formula & symmetry & system & experiment & method & remark & result \\
\hline
In4P3N & P-43m, #215 & +1.6% biaxial strain in the (001) plane & - & DFT (PBE) & doubtful & density of states within about 0.2 eV of the Fermi energy 0.033 states/eV per atom \\
PtCu3 & C2/m & - & - & PBEsol+SOC & - & density of states within about 0.2 eV of the Fermi energy 0.391 states/eV per atom; avg. Fermi velocity vF 5.925 10⁵ m/s \\
GdCo3B2 & P6/mmm, #191 & - & - & DFT (PBE) & - & density of states within about 0.2 eV of the Fermi energy 0.558 states/eV per atom; spin polarization around the Fermi energy 3.81 %; maximum spin magnetic moment on a single atom 7.142 μB \\
W2Mo & P-3m1, #164 & - & - & optB88-vdW & - & density of states within about 0.2 eV of the Fermi energy 0.518 states/eV per atom; avg. Fermi velocity vF 7.856 10⁵ m/s \\
Ru2Ni & C2/m & -1.5% biaxial strain in the (001) plane & - & DFT (PBEsol) & - & density of states within about 0.2 eV of the Fermi energy 1.160 states/eV per atom; strain energy per atom 9.125 meV/atom; average in-plane stress (tensile positive) -7.855 GPa \\
PtCuAl3 & P3m1, #156 & +2% biaxial strain in the (0001) plane & - & AM05 & - & density of states within about 0.2 eV of the Fermi energy 0.187 states/eV per atom; average in-plane stress (tensile positive) 5.397 GPa \\
CoZnAsBr & R3m, #160 & +2.4% biaxial strain in the (0001) plane & - & DFT (PBE) & - & density of states within about 0.2 eV of the Fermi energy 0.420 states/eV per atom; avg. Fermi velocity vF 3.780 10⁵ m/s \\
ZrNiSi2 & Pmn21, #31 & - & - & AM05 & - & density of states within about 0.2 eV of the Fermi energy 0.287 states/eV per atom \\
ThNi2 & Fd-3m, #227 & - & - & r2SCAN meta-GGA & - & density of states within about 0.2 eV of the Fermi energy 0.969 states/eV per atom; G_VRH 42.96 GPa; isotropic Young's modulus in the Voigt–Reuss–Hill (VRH) scheme 116.8 GPa; elastic tensor component C11 184.6 GPa; elastic tensor component C12 114.7 GPa; elastic tensor component C44 49.29 GPa \\
LaNbS4 & Cm, #8 & at 0.5 GPa & - & DFT (PBE) & doubtful & density of states within about 0.2 eV of the Fermi energy 0.333 states/eV per atom \\
TaWRe2P4 & Amm2 & - & - & AM05 & - & density of states within about 0.2 eV of the Fermi energy 0.490 states/eV per atom \\
B1 HfC & - & - & shear modulus = 195 GPa (B1 NaCl, 298 K), Young's modulus = 424.4 GPa (ceramic, 298 K, sample density 11.94 g/cm3), C11 = 500 GPa, C12 = 114 GPa (B1 NaCl, 298 K), C44 = 180 GPa & DFT-LDA & - & density of states within about 0.2 eV of the Fermi energy 0.142 states/eV per atom; G_VRH 200.6 GPa; isotropic Young's modulus in the Voigt–Reuss–Hill (VRH) scheme 482.1 GPa; elastic tensor component C11 582.5 GPa; elastic tensor component C12 112.7 GPa; elastic tensor component C44 180.5 GPa \\
Mo3Al & Fm-3m, #225 & on the lattice of Cu3Al & - & DFT (PBE) & - & density of states within about 0.2 eV of the Fermi energy 0.631 states/eV per atom; avg. Fermi velocity vF 5.444 10⁵ m/s \\
Al2SbP & R-3m & - & - & TPSS & - & density of states within about 0.2 eV of the Fermi energy 0.375 states/eV per atom; avg. Fermi velocity vF 8.716 10⁵ m/s \\
V2SnGe & Pmmm, #47 & at 12 GPa & - & DFT (PBE) & - & density of states within about 0.2 eV of the Fermi energy 0.781 states/eV per atom; avg. Fermi velocity vF 3.804 10⁵ m/s \\
Co2PtSi6 & Immm, #71 & -0.75% biaxial strain in the (100) plane & - & DFT (PBEsol) & - & density of states within about 0.2 eV of the Fermi energy 0.294 states/eV per atom; strain energy per atom 1.498 meV/atom; average in-plane stress (tensile positive) -2.260 GPa \\